## rock-salt GaN (Fm-3m)
HSE06 results
HSE06 maximum zone-center phonon frequency without the non-analytical term correction: 257 1/cm
HSE06 integrated intensity of the strongest infrared band: 3180 km/mol per formula unit
volume-normalised total infrared band strength at the HSE06 level: 170.61 km/mol per Å³
fraction of the total IR intensity in the strongest line (HSE06): 100 %
position of the strongest IR peak (HSE06): 257 1/cm
observed: GaN (F-43m): highest zone-centre phonon 552 cm⁻¹

## AgScS2 (P-3m1, #164)
HSE06 results
HSE06 maximum zone-center phonon frequency without the non-analytical term correction: 330 1/cm
dS/dΩ of the strongest Raman line with ω > 50 cm⁻¹ (HSE06): 1184.7 10⁻⁹ per cm and steradian
total Raman scattering efficiency above 50 cm⁻¹ (HSE06, LO modes excluded): 2065.1 10⁻⁹ per cm and steradian
fraction of the total integrated Raman intensity in the strongest peak (HSE06): 57 %

## MgCr2Se4 (Fd-3m)
HSE06 results
HSE06 maximum zone-center phonon frequency without the non-analytical term correction: 296 1/cm
HSE06 integrated intensity of the strongest infrared band: 1102 km/mol per formula unit
volume-normalised total infrared band strength at the HSE06 level: 10.01 km/mol per Å³
fraction of the total IR intensity in the strongest line (HSE06): 72 %
position of the strongest IR peak (HSE06): 283 1/cm

## CaMn2F6 (P42/mnm, #136)
HSE06 results
HSE06 maximum zone-center phonon frequency without the non-analytical term correction: 459 1/cm
HSE06 integrated intensity of the strongest infrared band: 713 km/mol per formula unit
volume-normalised total infrared band strength at the HSE06 level: 18.39 km/mol per Å³
fraction of the total IR intensity in the strongest line (HSE06): 30 %

## CrMoF6 (R-3, #148)
HSE06 results
HSE06 maximum zone-center phonon frequency without the non-analytical term correction: 657 1/cm
HSE06 integrated intensity of the strongest infrared band: 1949 km/mol per formula unit
volume-normalised total infrared band strength at the HSE06 level: 30.28 km/mol per Å³
fraction of the total IR intensity in the strongest line (HSE06): 58 %
position of the strongest IR peak (HSE06): 513 1/cm

## PbMg2O4 (Imma)
HSE06 results
HSE06 maximum zone-center phonon frequency without the non-analytical term correction: 620 1/cm
HSE06 integrated intensity of the strongest infrared band: 1141 km/mol per formula unit
volume-normalised total infrared band strength at the HSE06 level: 49.08 km/mol per Å³
fraction of the total IR intensity in the strongest line (HSE06): 27 %
position of the strongest IR peak (HSE06): 376 1/cm

## CsCu3O2 (P-3m1, #164)
HSE06 results
remark: relaxed again to a volume 8% larger than its try's
HSE06 maximum zone-center phonon frequency without the non-analytical term correction: 610 1/cm
HSE06 integrated intensity of the strongest infrared band: 503 km/mol per formula unit
volume-normalised total infrared band strength at the HSE06 level: 4.95 km/mol per Å³
fraction of the total IR intensity in the strongest line (HSE06): 75 %
position of the strongest IR peak (HSE06): 595 1/cm

## ErBiO3 (R3c, #161)
HSE06 results
HSE06 maximum zone-center phonon frequency without the non-analytical term correction: 644 1/cm
HSE06 integrated intensity of the strongest infrared band: 1097 km/mol per formula unit
volume-normalised total infrared band strength at the HSE06 level: 54.18 km/mol per Å³
fraction of the total IR intensity in the strongest line (HSE06): 25 %

## SrLaMgSbO6 (Pc)
HSE06 results
HSE06 maximum zone-center phonon frequency without the non-analytical term correction: 727 1/cm
HSE06 integrated intensity of the strongest infrared band: 825 km/mol per formula unit
volume-normalised total infrared band strength at the HSE06 level: 57.34 km/mol per Å³
fraction of the total IR intensity in the strongest line (HSE06): 11 %

## CdSe (P3221)
HSE06+D3 results
HSE06 maximum zone-center phonon frequency without the non-analytical term correction: 210 1/cm
dS/dΩ of the strongest Raman line with ω > 50 cm⁻¹ (HSE06): 1973.3 10⁻⁹ per cm and steradian
fraction of the total integrated Raman intensity in the strongest peak (HSE06): 71 %
total Raman scattering efficiency above 50 cm⁻¹ (HSE06, LO modes excluded): 2762.4 10⁻⁹ per cm and steradian
wavenumber of the most intense Raman band calculated with HSE06: 109 1/cm

## CuBeGaSe3 (Cm, #8)
HSE06 results
HSE06 maximum zone-center phonon frequency without the non-analytical term correction: 522 1/cm
HSE06 Raman efficiency of the most intense line between 150 and 450 cm⁻¹: 1338.5 10⁻⁹ per cm and steradian
HSE06 Raman efficiency summed over all non-longitudinal modes between 150 and 450 cm⁻¹: 2967.9 10⁻⁹ per cm and steradian
integrated intensity of the strongest Raman peak between 150 and 450 cm⁻¹ relative to the whole spectrum (HSE06): 37 %
wavenumber of the most intense Raman band in the 150–450 cm⁻¹ region at the HSE06 level: 206 1/cm

## La2ZnNiO6 (R-3)
HSE06 results
HSE06 maximum zone-center phonon frequency without the non-analytical term correction: 687 1/cm
HSE06 integrated intensity of the strongest infrared band: 2112 km/mol per formula unit
volume-normalised total infrared band strength at the HSE06 level: 73.59 km/mol per Å³
fraction of the total IR intensity in the strongest line (HSE06): 25 %
position of the strongest IR peak (HSE06): 596 1/cm

## Cr2Nb2O11 (R-3m, #166)
HSE06+D3 results
HSE06 maximum zone-center phonon frequency without the non-analytical term correction: 1130 1/cm

## CuGaGeS4 (I-4)
HSE06 results
HSE06 maximum zone-center phonon frequency without the non-analytical term correction: 409 1/cm
HSE06 integrated intensity of the strongest infrared band: 633 km/mol per formula unit
volume-normalised total infrared band strength at the HSE06 level: 12.57 km/mol per Å³
fraction of the total IR intensity in the strongest line (HSE06): 35 %

## Li2NiTi4O4(PO4)4 (P-1)
HSE06 results
HSE06 maximum zone-center phonon frequency without the non-analytical term correction: 1160 1/cm
dS/dΩ of the strongest Raman line with ω > 50 cm⁻¹ (HSE06): 601.3 10⁻⁹ per cm and steradian
total Raman scattering efficiency above 50 cm⁻¹ (HSE06, LO modes excluded): 1290.8 10⁻⁹ per cm and steradian
fraction of the total integrated Raman intensity in the strongest peak (HSE06): 47 %
wavenumber of the most intense Raman band calculated with HSE06: 741 1/cm

## Ba3Fe2O6 (I4/mmm)
HSE06 results
HSE06 maximum zone-center phonon frequency without the non-analytical term correction: 619 1/cm

## Ca2Ni3O8 (C2/m, #12)
HSE06 results
HSE06 maximum zone-center phonon frequency without the non-analytical term correction: 702 1/cm
HSE06 integrated intensity of the strongest infrared band: 2362 km/mol per formula unit
volume-normalised total infrared band strength at the HSE06 level: 61.51 km/mol per Å³
fraction of the total IR intensity in the strongest line (HSE06): 27 %
position of the strongest IR peak (HSE06): 556 1/cm

## spinel ZnFe2O4
HSE06 results
HSE06 maximum zone-center phonon frequency without the non-analytical term correction: 672 1/cm
HSE06 integrated intensity of the strongest infrared band: 3501 km/mol per formula unit
volume-normalised total infrared band strength at the HSE06 level: 77.70 km/mol per Å³
fraction of the total IR intensity in the strongest line (HSE06): 60 %
position of the strongest IR peak (HSE06): 310 1/cm
observed: highest zone-centre phonon 647 cm⁻¹ (spinel, 300 K, Raman spectroscopy)

## AlN (Fm-3m, #225)
HSE06 results
HSE06 maximum zone-center phonon frequency without the non-analytical term correction: 473 1/cm
HSE06 integrated intensity of the strongest infrared band: 2816 km/mol per formula unit
volume-normalised total infrared band strength at the HSE06 level: 172.05 km/mol per Å³
fraction of the total IR intensity in the strongest line (HSE06): 100 %
position of the strongest IR peak (HSE06): 473 1/cm
observed: AlN (F-43m): highest zone-centre phonon 646 cm⁻¹ (film, infrared spectroscopic ellipsometry)

## Ba2LaBiO6 (C2/m)
HSE06 results
HSE06 maximum zone-center phonon frequency without the non-analytical term correction: 665 1/cm
HSE06 integrated intensity of the strongest infrared band: 1186 km/mol per formula unit
volume-normalised total infrared band strength at the HSE06 level: 50.65 km/mol per Å³
fraction of the total IR intensity in the strongest line (HSE06): 14 %
position of the strongest IR peak (HSE06): 512 1/cm

## AgPbI3 (Cmc21, #36)
HSE06+D3 results
HSE06 maximum zone-center phonon frequency without the non-analytical term correction: 130 1/cm
dS/dΩ of the strongest Raman line with ω > 50 cm⁻¹ (HSE06): 689.9 10⁻⁹ per cm and steradian
fraction of the total integrated Raman intensity in the strongest peak (HSE06): 18 %
total Raman scattering efficiency above 50 cm⁻¹ (HSE06, LO modes excluded): 3802.0 10⁻⁹ per cm and steradian

## O3-LiCoO2
HSE06 results
HSE06 maximum zone-center phonon frequency without the non-analytical term correction: 632 1/cm
dS/dΩ of the strongest Raman line with ω > 50 cm⁻¹ (HSE06): 234.2 10⁻⁹ per cm and steradian
total Raman scattering efficiency above 50 cm⁻¹ (HSE06, LO modes excluded): 317.8 10⁻⁹ per cm and steradian
fraction of the total integrated Raman intensity in the strongest peak (HSE06): 74 %
wavenumber of the most intense Raman band calculated with HSE06: 628 1/cm
observed: highest zone-centre phonon 594 cm⁻¹ (powder, Raman mapping)

## SiS (Cmc21, #36)
HSE06+D3 results
HSE06 maximum zone-center phonon frequency without the non-analytical term correction: 617 1/cm
fraction of the total IR intensity in the strongest line (HSE06): 85 %
HSE06 integrated intensity of the strongest infrared band: 383 km/mol per formula unit
volume-normalised total infrared band strength at the HSE06 level: 10.56 km/mol per Å³
position of the strongest IR peak (HSE06): 491 1/cm

## Sr3Fe2O5 (Immm, #71)
HSE06 results
HSE06 maximum zone-center phonon frequency without the non-analytical term correction: 576 1/cm

## GaAlN2 (Pna21)
HSE06 results
HSE06 maximum zone-center phonon frequency without the non-analytical term correction: 757 1/cm
HSE06 integrated intensity of the strongest infrared band: 840 km/mol per formula unit
volume-normalised total infrared band strength at the HSE06 level: 90.15 km/mol per Å³
fraction of the total IR intensity in the strongest line (HSE06): 21 %

## CdAlAsS (R3m, #160)
HSE06 results
HSE06 maximum zone-center phonon frequency without the non-analytical term correction: 413 1/cm
HSE06 integrated intensity of the strongest infrared band: 578 km/mol per formula unit
volume-normalised total infrared band strength at the HSE06 level: 15.07 km/mol per Å³
fraction of the total IR intensity in the strongest line (HSE06): 40 %

## CuCdAlTe3 (C2221, #20)
HSE06 results
HSE06 maximum zone-center phonon frequency without the non-analytical term correction: 324 1/cm
HSE06 integrated intensity of the strongest infrared band: 245 km/mol per formula unit
volume-normalised total infrared band strength at the HSE06 level: 5.83 km/mol per Å³
fraction of the total IR intensity in the strongest line (HSE06): 23 %

## RbTbCdTe3 (Cmcm)
HSE06 results
HSE06 maximum zone-center phonon frequency without the non-analytical term correction: 166 1/cm
dS/dΩ of the strongest Raman line with ω > 50 cm⁻¹ (HSE06): 618.0 10⁻⁹ per cm and steradian
total Raman scattering efficiency above 50 cm⁻¹ (HSE06, LO modes excluded): 1668.8 10⁻⁹ per cm and steradian
fraction of the total integrated Raman intensity in the strongest peak (HSE06): 37 %
wavenumber of the most intense Raman band calculated with HSE06: 124 1/cm

## PbSnO4 (I-4, #82)
HSE06 results
remark: relaxed again to a c axis 15% longer than its try's
HSE06 maximum zone-center phonon frequency without the non-analytical term correction: 792 1/cm
HSE06 integrated intensity of the strongest infrared band: 1761 km/mol per formula unit
volume-normalised total infrared band strength at the HSE06 level: 27.24 km/mol per Å³
fraction of the total IR intensity in the strongest line (HSE06): 45 %
position of the strongest IR peak (HSE06): 717 1/cm

## FeTiO3 (P-1, #2)
HSE06 results
HSE06 maximum zone-center phonon frequency without the non-analytical term correction: 706 1/cm
HSE06 integrated intensity of the strongest infrared band: 938 km/mol per formula unit
volume-normalised total infrared band strength at the HSE06 level: 115.41 km/mol per Å³
fraction of the total IR intensity in the strongest line (HSE06): 15 %
observed: FeTiO3 (ilmenite, R-3): highest zone-centre phonon 681.7 cm⁻¹ (300 K, Raman spectroscopy)

## LiMnCl3 (R-3, #148)
HSE06 results
HSE06 maximum zone-center phonon frequency without the non-analytical term correction: 263 1/cm
dS/dΩ of the strongest Raman line with ω > 50 cm⁻¹ (HSE06): 21.4 10⁻⁹ per cm and steradian
total Raman scattering efficiency above 50 cm⁻¹ (HSE06, LO modes excluded): 79.5 10⁻⁹ per cm and steradian
fraction of the total integrated Raman intensity in the strongest peak (HSE06): 27 %

## chalcopyrite AgAlS2 (I-42d, #122)
HSE06 results
HSE06 maximum zone-center phonon frequency without the non-analytical term correction: 439 1/cm
HSE06 Raman efficiency of the most intense line between 150 and 450 cm⁻¹: 348.6 10⁻⁹ per cm and steradian
HSE06 Raman efficiency summed over all non-longitudinal modes between 150 and 450 cm⁻¹: 493.4 10⁻⁹ per cm and steradian
integrated intensity of the strongest Raman peak between 150 and 450 cm⁻¹ relative to the whole spectrum (HSE06): 49 %
wavenumber of the most intense Raman band in the 150–450 cm⁻¹ region at the HSE06 level: 289 1/cm